compound	space group	system	functional	remark	result	experimental value
TiAg₂Cs₂Te₄	C222	-	G0W0 from r²SCAN (with r²SCAN's spin-orbit coupling added)	-	smallest direct bandgap in single-shot GW (G₀W₀) with spin–orbit effects 2.25 eV; calculated difference between the direct and fundamental band gaps (G0W0+SOC) 0.27 eV	-
Ti₄ZnN₃(101̄0) slab	P6₃/mmc	-	r²SCAN	-	E_ad of F using r²SCAN -2.711 eV	-
Pt₃Rh(110) slab	I4/mmm	-	r²SCAN	-	work function 5.19 eV	-
spinel Co₂SiO₄(210) slab	-	-	r²SCAN	-	surface energy 1.34 J/m²	-
InSc₄Se₆	Cmcm	-	r²SCAN+rVV10	-	elongation of the equilibrium crystal shape 1.03; Wulff shape flatness 1.038; percentage area of the main crystallographic form in the equilibrium habit 36 %; Wulff-shape surface energy Σγ_hkl A_hkl/ΣA_hkl 0.59 J/m²; nanoparticle formation energy (size 5 nm) -1.578 eV per atom; equilibrium morphology sphericity 0.90	-
Al₁₂Sr₇BaO₂₄Se₂	R3m	-	HSE06	-	formation enthalpy -3.10 eV per atom	-
SbAs₃Te₆	Cm	-	PBEsol	-	formation enthalpy -0.03 eV per atom	-
2H-WSe₂(0001) slab	-	-	r²SCAN+D4	-	ionisation energy 5.20 eV	ionisation energy 5.3 eV ((0001) face, photoemission)
MnVB₃(101) slab	Cmcm	-	r²SCAN	-	work function 4.71 eV	-
W₇Ta	Im3̄m	-	r²SCAN+rVV10	-	formation enthalpy -0.06 eV per atom	-
wurtzite AlN	-	no spin	r²SCAN+rVV10	-	formation enthalpy -1.68 eV per atom	AlN (hexagonal, P63mc): formation enthalpy -318 kJ/mol (298 K)
In₁₅HoSb₁₆	Cm	no spin	r²SCAN+rVV10	-	formation enthalpy -0.21 eV per atom	-
Zn₁₅PbGe₁₆O₄₈	R3	-	r²SCANh	-	formation enthalpy -1.74 eV per atom	-
Cu2SiSeS2	Imm2	(100) surface	r²SCAN	on (100), C next to Si, H to S and Si	ΔE‡_diss(CH₄*, r²SCAN) 1.60 eV; dissociative adsorption barrier of gas-phase CH₄ (r2SCAN) 1.528 eV; E_TS for CH₄ dissociation in r2SCAN 1.53 eV	-
GaIr₂B	Cmcm	-	r²SCAN	-	total magnetic moment per atom 0.00 Bohr magnetons per atom	-
La₄AsS₃	I4/mmm	-	r²SCAN+rVV10	-	elongation of the equilibrium crystal shape 1; Wulff shape flatness 1; Wulff-shape surface energy Σγ_hkl A_hkl/ΣA_hkl 0.81 J/m²; nanoparticle formation energy (size 5 nm) -2.121 eV per atom; area fraction of {001} facets in the Wulff shape 33.2 %	-
pyrochlore Hf₂La₂O₇	-	-	r²SCAN+rVV10	-	shear modulus G 96 GPa; Young's modulus E 244 GPa	-
V₂MgO₅(010) slab	Cmcm	on: cation	r²SCAN+U	-	cation-site CO adsorption energy -0.65 eV; cation-site H₂O adsorption energy -1.70 eV; relative energy of adsorption ΔE_ad(CO) − ΔE_ad(H₂O) at a surface metal or metalloid ion 1.04 eV	-
SnCdCuAgSe₄(213) slab	I4̄	-	r²SCAN	-	surface energy 0.44 J/m²	-
La11Ni4Ag9	Cmmm	-	r²SCAN+rVV10	-	mean atomic volume 24.4 Å^3/atom	-
Al₁₁Mn₄	P1̄	-	r²SCAN	-	formation enthalpy -0.22 eV per atom	formation enthalpy -318.1 kJ/mol
RuCo₃	Pm3̄m	-	r²SCAN	-	theoretical density 9.70 g/cm3; energy relative to competing phases 136 meV/atom; cohesive energy 4.98 eV per atom; total DOS at the Fermi energy 0.82 per eV per atom	-
Cu2ZnSiTeSe3	Cm	-	r²SCAN+rVV10	-	B_0 70 GPa	-
L21 MnRu₂Si	-	-	r²SCAN	-	theoretical density 9.30 g/cm3; energy relative to competing phases -111 meV/atom; cohesive energy 5.69 eV per atom; total DOS at the Fermi energy 0.49 per eV per atom	-
CrLiSi₂O₆ pyroxene	C2/c	-	HSE06	-	max. atomic moment 2.41 Bohr magnetons; net magnetization 0.00 T; energetic preference for ferromagnetism over the lowest-lying alternative ordering -2 meV per magnetic atom	CrLiSi2O6 (monoclinic pyroxene, low-temperature, P21/c): ordered moment 2.06 μB (powder, for Cr, neutron diffraction)
HfZr4N5	I4/m	-	r²SCAN	-	E_ad of F using r²SCAN -2.642 eV	-
Mg₅SrGe₂	Immm	zinc interstitial	r²SCAN	-	binding energy of an extra zinc atom to the host lattice -1.27 eV; insertion voltage V_ins (one Zn atom added) -0.63 V; relaxation volume of one Zn interstitial 18.1 Å3; difference in total cell magnetic moment (with minus without one interstitial Zn atom) 0.00 Bohr magnetons	-
Ti5Mn7	P-3m1	-	r²SCAN	-	mean atomic volume 14.3 Å^3/atom	-
SbO₅P	C2/c	-	HSE06	-	calculated direct gap E_g^dir 4.84 eV; calculated band gap with SOC 4.84 eV	-
PdNd₂Te₃	Pnma	-	r²SCAN+rVV10	-	theoretical density 7.67 g/cm3; energy relative to competing phases -9 meV/atom	-
Sn₄Na₁₅	I4̄3d	-	r²SCAN	-	shear modulus G 9 GPa; Young's modulus E 22 GPa	-
NiLu	Pnma	-	r²SCAN+rVV10	-	B_0 99 GPa	-